First-principles data

Zn3SeTe2 (I-4m2), neutral Te vacancy, pure-element reservoirs, 30-atom supercell by r2SCAN+rVV10 → formation energy 3.30 eV
MoSi2-type HfPd2 by revPBE → DOS within ~0.4 eV of E_F 0.525 states/eV per atom
CrOCl (Pmmn) by r2SCAN+rVV10 → hole effective mass (harmonic mean over directions) 1.080 m0, maximum spin magnetic moment on a single atom 2.912 μ_B
ordered W0.5Mo0.5Te2 (Cm), sheet, layer number N = 1 by RPBE → ionization potential 4.66 eV
α-GeTe (R3m), (11-20) surface, 10.4 Å film by LAK → computed smallest direct gap 0.945 eV
TaW3S4Se4 (P3m1) by PBE+D3(BJ) → lattice parameter a 3.252 Å, c-axis length 24.84 Å
ilmenite-type LiTaO3, (0001) facet, film 19.3 angstroms in thickness by LDA → ionization potential 7.06 eV
Hf2ZrSi3N8 (P1), neutral N vacancy (site 8 of 8), supercell size: 28 atoms by PBEsol → M_tot per cell 0.999 μ_B, maximum spin magnetic moment on a single atom 0.090 μ_B
ordered KI0.5Cl0.5 (P4/mmm) by PBE+SOC → mixing energy relative to KI and KCl in the Fm-3m structure 50.29 meV/atom
BaTe, (110) film, about 10 Å thick, with strontium in place of the outermost barium by LDA → electron affinity χ 3.03 eV
B11 TiCu, (110) facet, film 8.8 angstroms in thickness by PBE → mean nearest-neighbour (NN) spacing 2.560 Å, vertical distance between the film's topmost and bottommost nuclei 6.572 Å, minimum interatomic distance 2.534 Å
Li3LaBi2, (10-10) film, film thickness ~12 Å by PBE+D3 → electron affinity χ 3.65 eV
zinc-blende TiC (F-43m), N substituting for C, 25% N by LDA (remark: doubtful) → M_tot per cell 0.000 μ_B, maximum spin magnetic moment on a single atom 0.000 μ_B
ordered Sn0.125Si0.875 (Pmm2) by PET-MAD-S 1.6 (machine-learned potential) → V/N 21.7 Å³/atom
Cs2FI (P4/mbm), (100) surface, 17.4 Å film by HSE06 → electron affinity χ 0.77 eV
MgZn2S3 (P3m1) by PBEsol → lattice parameter a 3.850 Å, c-axis length 9.478 Å
6R-CaSi2, neutral Si vacancy (site 2 of 2), supercell size: 24 atoms by PBE → DOS within ~0.4 eV of E_F 0.261 states/eV per atom
CuPt-ordered InGaP2 (R3m), neutral P vacancy (next to 1 Ga and 3 In), 28-atom cell, from the pure elements by PET-OMat-S (machine-learned potential) → formation energy 1.72 eV
Sc3CuS3Se2 (P-62m) by PBE → average high-frequency dielectric constant 6.096, orientationally averaged refractive index in the long-wavelength limit 2.469
Al3GaAs4 (P-43m) by PBE (remark: doubtful) → average high-frequency dielectric constant 10.72
ZrWGe2Si2 (Amm2) by PBE → lattice parameter a 4.750 Å, b 4.762 Å, c-axis length 8.437 Å, ρ_calc 8.291 g/cm³, mean nearest-neighbour (NN) spacing 2.746 Å, minimum interatomic distance 2.731 Å
CaMgSi (F-43m) by r2SCAN → computed band gap E_g 0.91 eV [expt.: CaMgSi (Pnma): band gap 0.26 eV (photoemission)]
Ga2AsSb (R3m) by PBEsol (remark: doubtful) → DOS within ~0.2 eV of E_F 0.029 states/eV per atom
Na3AgIn2 (Fd-3m), Au-for-Ag substitution, 1 of 4 replaced by optB88-vdW (remark: doubtful: it includes the strain energy of another functional's geometry) → substitution energy E_sub -0.56 eV